Compound & Symmetry & System & Theory & Remark & Result & observed \\
\hline
Zn2TiSnO6 & R3 & on the lattice of Zn2HfSnO6 & DD-r2SCANH+SOC & - & calculated lowest direct bandgap 5.062 eV & - \\
Bi2Mg4AsPO12 & Amm2 & at 1.5 GPa & DFT-r2SCAN & - & calculated lowest direct bandgap 4.205 eV & - \\
ScNa2SbS4 & P2/m & on the lattice of Na2ScSbSe4 & revTPSS & - & calculated lowest direct bandgap 1.626 eV & - \\
GeZr2S3Se3 & P3m1 & +1.5% biaxial strain in the (10-10) plane & r2SCAN+rVV10 & doubtful: the gap is so narrow that the bands may be crossed or inverted & calculated lowest direct bandgap 0.945 eV & - \\
Cd4CsP3 & P4/mmm & - & WC & - & calculated lowest direct bandgap 0.406 eV & - \\
wolframite-type gallium tantalate & - & - & TASK & - & calculated lowest direct bandgap 4.994 eV & - \\
ordered Mg0.25Cd0.75S & Pmm2 & - & DFT (LDA) & - & calculated lowest direct bandgap 1.302 eV & - \\
CdCaBaO3 & Cmcm & - & DFT-HSE06 & - & calculated lowest direct bandgap 3.453 eV & - \\
silicon monotelluride (SiTe) & Cmc21 & -2% biaxial strain in the (010) plane & DFT (LDA) & - & calculated lowest direct bandgap 0.191 eV & - \\
Al3GaSbAs3 & R3m & - & DFT-HSE06 & - & calculated lowest direct bandgap 1.360 eV; directionally averaged hole effective mass (harmonic mean) 0.206 mₑ & - \\
lanthanum cobalt oxide (LaCoO3) & Imma & - & DFT-HSE06 & doubtful & calculated lowest direct bandgap 2.650 eV & LaCoO3 (R-3c): band gap = 0.3 eV (at an unstated temperature, by optical conductivity) \\
γ-silicon nitride & - & +1.6% uniaxial strain along [001] & M06 & - & calculated lowest direct bandgap 5.610 eV & unstrained Si3N4 (cubic spinel, Fd-3m): band gap = 4.8 eV (powder, soft X-ray absorption and emission spectroscopy) \\
ZnCu2SiSe2Te2 & Fmm2 & +2% uniaxial strain along [001], other dimensions held & DFT-HSE06 & - & calculated lowest direct bandgap 1.046 eV; energy relative to the unstrained structure 2.404 meV atom⁻¹; uniaxial stress (tension positive) 1.578 GPa & - \\
ScGaN2 & P2/m & +2.4% biaxial strain in the (100) plane & RS-DDH & - & calculated lowest direct bandgap 2.138 eV & - \\
Al2Ga2PAs3 & Amm2 & - & evGW0@r2SCAN & - & calculated lowest direct bandgap 2.074 eV & - \\
AgK2Rb2F5 & C2/m & - & DSH & - & calculated lowest direct bandgap 8.650 eV & - \\
Zn5HgS4Se2 & P3m1 & - & HSE12+SOC & - & calculated lowest direct bandgap 2.199 eV & - \\
calcium magnesium oxide (CaMgO2) & P4/nmm & - & AM05 & - & calculated lowest direct bandgap 3.020 eV & - \\
Mg3S2Se & Immm & - & DFT-HSE06 & - & calculated lowest direct bandgap 3.217 eV & - \\
KNaTa2O6 & Fm-3m & -4.5% biaxial strain in the (001) plane & B1WC & - & calculated lowest direct bandgap 3.615 eV & - \\
HfScYMgO6 & R3 & -1.2% biaxial strain in the (0001) plane & DD-r2SCANH & - & calculated lowest direct bandgap 7.650 eV & - \\
Be2SeTe & I-42d & +2.25% biaxial strain in the (100) plane, other dimensions held & DFT-HSE06 & - & calculated lowest direct bandgap 3.106 eV & - \\
hafnia (HfO2) & C2/m & - & DFT-PBEsol & - & calculated lowest direct bandgap 5.141 eV & HfO2 (monoclinic, P21/c): smallest direct gap = 5.61 eV (powder, 300 K, diffuse reflectance) \\
ordered Sc0.5Al0.5N & P-4m2 & +2% biaxial strain in the (110) plane & DD-RSH-CAM & - & calculated lowest direct bandgap 4.833 eV & - \\
P2Se3 & P-3m1 & on the lattice of As2Se3 & r2SCAN+rVV10 & - & calculated lowest direct bandgap 0.559 eV & - \\
SrBaPH & P63mc & - & HISS & - & calculated lowest direct bandgap 2.889 eV & - \\
CdAt2 & R-3m & at 1.5 GPa & HSE06+D3 & - & calculated lowest direct bandgap 2.311 eV & - \\
Sr2AlNbO6 & Fm-3m & -0.5% biaxial strain in the (110) plane & DD-r2SCANH & - & calculated lowest direct bandgap 5.474 eV & - \\
MgBaSbH & P3m1 & - & WC & - & calculated lowest direct bandgap 2.060 eV & - \\
MoWS3Se & P3m1 & at 1 GPa & HSE06+D3(BJ) & - & calculated lowest direct bandgap 1.491 eV & - \\
wurtzite-stannite CdCu2SiSe4 & - & +6.75% shear strain between [100] and [001] & DFT-HSE06 & - & calculated lowest direct bandgap 1.521 eV; energy relative to the unstrained structure 7.249 meV atom⁻¹; shear stress 1.503 GPa & - \\
layered perovskite strontium orthotitanate & - & +0.75% shear strain between [001] and [110] & DSH & - & calculated lowest direct bandgap 4.930 eV & - \\